orthorhombic LaYZnGa (space group Imm2) was studied in r²SCAN, where its mean atomic volume equals 24.8 A^3/atom.

Within LDA, trigonal SrMg5Bi4 (space group P-3m1) is found to have a mean atomic volume of 28.5 A^3/atom.

hexagonal ScPdSi (space group P63/mmc) was studied in N12, where its mean atomic volume equals 15.8 A^3/atom.

Within r²SCAN, tetragonal YNi2GeAs (space group I4mm) is found to have a mean atomic volume of 15.8 A^3/atom.

orthorhombic MgYGaO4 (space group Imma) was studied in PBEsol, where its mean atomic volume equals 12.0 A^3/atom.

cubic Fr2KYBr6 (space group Fm-3m) was studied in LDA+SOC, where its mean atomic volume equals 36.9 A^3/atom.

orthorhombic ordered Sn0.2Si0.8C (space group Imm2) was studied in GFN1-xTB (tight binding), where its mean atomic volume equals 11.6 A^3/atom.

Within r²SCAN, tetragonal Hf4ZnCu (space group P4/mmm) is found to have a mean atomic volume of 19.0 A^3/atom.

tetragonal AgAsN2 (space group I-42d) was studied in HSE06, where its mean atomic volume equals 12.7 A^3/atom.

Within PBEsol, Ag (space group Fm-3m) (+1% uniaxial strain along [110]) is found to have a mean atomic volume of 16.7 A^3/atom. In experiments on unstrained Ag (Fm-3m), the volume is 16.87 Å³/atom (diffraction).

Within r²SCAN, rhombohedral MgCd4Se2Te3 (space group R3m) (under an applied pressure of 2 GPa) is found to have a mean atomic volume of 31.0 A^3/atom.

Within LDA, GaSnSb (space group P-3m1) (-3% uniaxial strain along [1-100]) is found to have a mean atomic volume of 29.3 A^3/atom.